{"formula": "3R-TaSe2", "sg": "R3m", "case": "at 2 GPa", "xc": "rVV10", "calculated Eg [eV]": 0.00, "measured": "TaSe2 (R3m) at ambient pressure: band gap = 0 eV (a metal, no gap)"}
{"formula": "BaIn2P2", "sg": "P63/mmc", "xc": "DFT (PBEsol)", "remark": "doubtful: the gap is so narrow that the bands may be crossed or inverted", "calculated Eg [eV]": 0.14}
{"formula": "orthorhombic AlCuLa", "sg": "Imm2, No. 44", "xc": "rVV10", "calculated Eg [eV]": 0.00}
{"formula": "NaLaTiO4", "sg": "P4/nmm", "xc": "HSE06 hybrid DFT", "calculated Eg [eV]": 4.25}
{"formula": "tetragonal Ga2Se2Te", "sg": "I4_1md, No. 109", "case": "(100) biaxial strain, ε = +1.5%", "xc": "HSE06 hybrid DFT", "calculated Eg [eV]": 2.52}
{"formula": "triclinic Al7Ca2GaO14", "sg": "P1, No. 1", "xc": "HSE06 hybrid DFT", "calculated Eg [eV]": 5.64}
{"formula": "tetragonal SrZn2", "sg": "P4/nmm, No. 129", "xc": "r2SCAN+D3(BJ)", "calculated Eg [eV]": 0.00}
{"formula": "cubic perovskite silver tantalate", "xc": "DFT (PBEsol)", "calculated Eg [eV]": 1.62}
{"formula": "rhombohedral ordered PbGe0.5Sn0.5", "sg": "R-3m, No. 166", "xc": "optB86b-vdW", "calculated Eg [eV]": 0.00}
{"formula": "orthorhombic B2Fe3Ni", "sg": "Fmm2, No. 42", "xc": "HISS", "calculated Eg [eV]": 0.00}
{"formula": "Sr2AgO2I", "sg": "R-3m", "xc": "DFT (PBEsol)", "calculated Eg [eV]": 2.71}
{"formula": "trigonal IO6PtRb", "sg": "P312, No. 149", "case": "(11-20) biaxial strain, ε = -1.6%", "xc": "r2SCAN meta-GGA", "calculated Eg [eV]": 2.60}
{"formula": "cubic Al2RuTi", "sg": "F-43m, No. 216", "xc": "GLLB-SC", "calculated Eg [eV]": 0.96}
{"formula": "tetragonal ordered In0.8Al0.2Bi", "sg": "I-4, No. 82", "xc": "HSE06 hybrid DFT", "calculated Eg [eV]": 0.00}
{"formula": "Hg2Zn3Se2Te3", "sg": "R3m", "xc": "r2SCAN meta-GGA", "calculated Eg [eV]": 0.00}
{"formula": "hexagonal Ba2GeSiZn2", "sg": "P-6m2, No. 187", "case": "in the Ba2Zn2SiSn lattice", "xc": "HSE06 hybrid DFT", "calculated Eg [eV]": 0.00}